Computed values

formula, symmetry, case, theory, remark, result, expt.
Si4GeSn3, P2, +3% uniaxial strain along [010], LDA, -, electronic DOS in a window of about ±0.2 eV centered on the Fermi energy 0.053 states/eV per atom, -
BiAuLi2, F-43m, -, r2SCAN, -, atomic volume 19.2 Å³ per atom, volume = 18.38 Å³/atom (diffraction)
Al6NbTi, Cmmm, -1.5% uniaxial strain along [100], PET-OMat-S (machine-learned potential), without LO-TO splitting, ω_max(Γ) 396 cm^-1, -
ScGaAl2N4, P-42m, +0.75% shear strain between [001] and [100], PBEsol, -, me* 0.31 m_e, -
zircon-type LuVO4, I41/amd, -, LDA, -, calculated electronic band gap 2.81 eV, band gap = 3.8 eV (single crystal)
Cu3Au-type Ag3Au, -, -, PW91, -, electronic DOS in a window of about ±0.2 eV centered on the Fermi energy 0.273 states/eV per atom; modulus of rigidity (Hill average) 27.51 GPa; Hill-averaged Young's modulus 75.47 GPa; elastic tensor component C11 116.0 GPa; elastic tensor component C12 89.36 GPa; elastic tensor component C44 44.51 GPa, -
V6AlSiC4, P-6m2, -, PET-MAD-S 1.6 (machine-learned potential), -, modulus of rigidity (Hill average) 147.4 GPa; Hill-averaged Young's modulus 353.6 GPa; elastic tensor component C11 379.6 GPa; elastic tensor component C12 83.14 GPa; elastic tensor component C13 116.4 GPa; elastic tensor component C33 372.8 GPa, -
InAg3, I4/mmm, at 6 GPa, PBEsol, -, unit cell dimension a 4.070 angstrom; lattice parameter c 8.137 angstrom; theoretical density 10.80 g/cm^3; mean nearest-neighbor separation 2.877 angstrom; average of the 12 shortest interatomic distances from the Ag site 2.877 angstrom, -
Ga2PAs, P-4m2, +2.25% shear strain between [110] and [001], LDA, -, strain energy per atom 2.063 meV/atom; shearing stress (τ) 1.388 GPa, -
BiLaNaI, P4/mmm, -, PET-OMat-S (machine-learned potential), -, heat of formation -1.06 eV per atom, -
L12 Co3Pd, -, -, EAM (force field), -, K0 174 GPa, -
Ge2SiC, P-6m2, at 4 GPa, HSE06, -, calculated electronic band gap 0.00 eV, -
SnMg2GeO6, R3, -, HSE06@PBE, -, calculated electronic band gap 4.63 eV, -
Ru, Fm-3m, -, PBE, -, K0 308 GPa, "Ru (P63/mmc): bulk modulus = 320.8 GPa (298 K, isothermal)"
K3TiF7, P4/mbm, -, PET-MAD-S 1.6 (machine-learned potential), without LO-TO splitting, ω_max(Γ) 634 cm^-1, -
PtCo2IrSi4, Pm, -, MACE-MPA-0 (machine-learned potential), -, heat of formation -0.62 eV per atom, -